Computed values

1. DyCuGe in P63mc: HSE06+D3 E_f -0.85 eV per atom
2. BaHo2O5Zn in Pnma, #62: r2SCAN0 E_f -3.24 eV per atom
3. InKS2 in C2/c, #15: PBE+D3 E_f -1.00 eV per atom
4. HoIr2 in Fd-3m: r2SCAN+D3 E_f -0.91 eV per atom
5. L12-ordered CoPt3: HSE06, corrected for spin-orbit coupling E_f -0.31 eV per atom
6. PdSn2 in I41/acd: r2SCAN0 E_f -0.39 eV per atom; vs experimental value: formation enthalpy = -150 kJ/mol, or -0.518 eV per atom (at 300 K, by direct drop calorimetry)
7. AlInP2 in I-42d, #122: revPBE+D3 E_f -0.34 eV per atom
8. nine-layer rhombohedral barium ruthenate: r2SCAN+rVV10 E_f -2.10 eV per atom
9. PbSiO3 in P2/c: DFT (PBEsol) E_f -2.21 eV per atom; vs experimental value: formation enthalpy = -273.83 kcal/mol (alamosite)
10. CaWO4 in I41/a: PET-OMATPES (a learned potential that was trained on r2SCAN), at its own relaxed structure and not DFT's E_f -2.82 eV per atom; vs experimental value: formation enthalpy = -392.5 kcal/mol (298 K)
11. B1 rubidium fluoride: r2SCAN+D3 E_f -2.92 eV per atom; vs experimental value: formation enthalpy = -552.2 kJ/mol (298 K)
12. fluorite-type AuIn2: BLYP E_f -0.29 eV per atom; vs experimental value: formation enthalpy = -18 kcal/mol, or -0.26 eV/atom (298.15 K)
13. GeRu2V in Fm-3m, #225: DFT-LDA E_f -0.35 eV per atom
14. orthoferrite ytterbium ferrite: PBE+U E_f -2.44 eV per atom
15. reedmergnerite (BNaO8Si3): vdW-DF3-opt2 E_f -2.77 eV per atom
16. BiO12P3Pb3 in Cc, #9: DFT (PBE) E_f -1.90 eV per atom
17. CeIr2 in Fd-3m, #227: DFT-LDA E_f -0.72 eV per atom
18. NaH in Fm-3m: PBE+D3 E_f -0.26 eV per atom; vs experimental value: formation enthalpy = -14 kcal/mol (rock-salt)
19. L12 AuCu3: HSE06 hybrid DFT E_f -0.07 eV per atom; vs experimental value: formation enthalpy = -26.8 kJ/mol, or -0.0694 eV/atom (L12)
20. BBr3O7Pb7 in C2/c, #15: RPBE (remark: it relaxed far from the starting structure) E_f -1.25 eV per atom
21. alpha-stannous oxide in P4/nmm, #129: r2SCAN+rVV10, corrected for spin-orbit coupling E_f -1.41 eV per atom; vs experimental value: formation enthalpy = -280.7 kJ/mol, or -1.455 eV/atom (298 K)
22. O8Te3Zr in Ia-3, #206: r2SCAN+rVV10, corrected for spin-orbit coupling E_f -1.79 eV per atom
23. Li2O in Fm-3m: r2SCAN+D4 E_f -2.01 eV per atom; vs experimental value: formation enthalpy = -142.4 kcal/mol (fluorite type, 298 K)
24. L12 Cu3Pd, with r2SCAN cell and atomic positions: RPA E_f -0.14 eV per atom
25. B6Na3O13V in P212121, #19: DFT (PBEsol) E_f -2.43 eV per atom
26. Zr5Ge3 in P63/mcm: vdW-DF-cx E_f -0.87 eV per atom
27. CsCl-type cesium iodide in Pm-3m, #221: B3LYP E_f -1.72 eV per atom; vs experimental value: formation enthalpy = -346.6 kJ/mol (298 K)
28. Pd2ZrSn in Fm-3m: r2SCAN0 E_f -0.93 eV per atom
29. Ga4Se7Sn in Pc, #7: r2SCAN+rVV10 E_f -0.66 eV per atom
30. Nb5Si3 in I4/mcm: PET-OMat (a learned potential that was trained on PBE), at its own relaxed structure and not DFT's E_f -0.67 eV per atom; vs experimental value: formation enthalpy = -451.9 kJ/mol (tetragonal, 298 K)
31. CZGSe in I-4, #82: DFT (PBE) E_f -0.36 eV per atom
32. rutile-type osmium dioxide: rVV10 E_f -1.12 eV per atom; vs experimental value: formation enthalpy = -70.4 kcal/mol (298 K)